First-principles data

DFT-r2SCAN predicts that ScTaN2 (R3m, No. 160) has an average volume per atom of 10.9 Å^3/atom.
DFT-r2SCAN predicts that PbS2 (I4/mcm) has an electronic contribution to the dielectric constant of 11.94.
DFT-HSE06 gives BiZn2VO6 (P-1) a calculated smallest direct band-gap energy Eg,dir of 4.08 eV. Experimentally, it has a band gap of 2.4 eV (powder, diffuse reflectance).
DFT-HSE06 gives Cs4NaGaO4 (I222, No. 23) a calculated band gap Eg of 3.88 eV.
r²SCAN, of the electrons alone gives Li2PoO3 (C2/c, No. 15) an optical index n of 2.371 and a Δn of 0.378.
DFT-HSE06 predicts that CoP3 (Im-3) has a total magnetic moment per atom of 0.00 μ_B/atom.
r²SCAN+rVV10 gives Mg2InTe2I3 (P3m1, No. 156) a calculated band gap Eg of 1.58 eV.
rev-vdW-DF2 gives ThCl2 (P-3m1, No. 164) a formation energy of -1.97 eV per atom.
DFT-r2SCAN predicts that CaThN2 (R-3m, No. 166) has a formation energy of -1.63 eV per atom.
DFT-r2SCAN predicts that Tl3Se4 (Fd-3m) has a total magnetic moment per atom of 0.00 μ_B/atom.
DFT-r2SCAN predicts that TaTe4 (P4/mcc, No. 124) has a total magnetic moment per atom of 0.00 μ_B/atom.
PBE with spin-orbit coupling gives Bi2CdTe4 (R-3m) an inversion energy at the PBE level (positive for normal, negative for inverted ordering) of -0.23 eV.
r²SCAN+rVV10 gives PbLa2S4 (P2221) a lowest optical phonon frequency at Γ of 30 cm-1 and a highest Γ-point phonon frequency including LO–TO splitting of 291 cm-1.
DFT-r2SCAN predicts that Pt4Zn5Ge3 (P-42m, No. 111) has a logarithmically averaged phonon energy ħω_log of 6.3 meV, a λL (clean limit, r2SCAN) of 48 nm, a clean-limit coherence length (r2SCAN) of 143 nm, a superconducting gap variation over the Fermi surface (r2SCAN) of 32 % and an electron–phonon coupling constant times mean square phonon energy in r2SCAN of 121 meV².
r²SCAN, of the electrons alone, at long wavelengths gives KNbWO6 (P2, No. 3) an optical index n of 2.240 and a Δn of 0.209.
DFT-r2SCAN gives Hf2BiP (P63/mmc, No. 194) a room-temperature resistivity of 33.0 micro-ohm cm.
DFT-r2SCAN gives Li2MgSi (F-43m) a ρ_calc of 1.71 g/cm³ and a cohesive energy (E_coh) of 2.65 eV per atom.
DFT-r2SCAN gives La2WO6 (Ccce, No. 68) a ρ_calc of 6.84 g/cm³, an energy relative to the most stable decomposition products of 17 meV atom⁻¹ and a cohesive energy (E_coh) of 6.91 eV per atom.
DFT-r2SCAN gives NaZnVO4 (Pc, No. 7) a total magnetic moment per atom of 0.00 μ_B/atom.
PBEsol, Reuss's bound at 300 K predicts that LaPd2Ga2 (P4/nmm, No. 129) has a BR (300 K, PBEsol) of 105 GPa.
DFT-r2SCAN gives TcRu2Si2 (I4mm, No. 107) a calculated band gap Eg of 0.00 eV.
DD-r²SCANH with spin-orbit coupling predicts that Ga3Te4Cl (Cm) has a calculated band gap Eg of 1.28 eV.
DFT-r2SCAN predicts that LiTl2GaF6 (Fm-3m) has a high-frequency dielectric constant ε∞ (r2SCAN) of 3.04.
isotropic Eliashberg theory in PBEsol predicts that LiNbSiAs (P4/nmm) has a superconducting Tc within the isotropic approximation to Eliashberg theory of 0.3 K.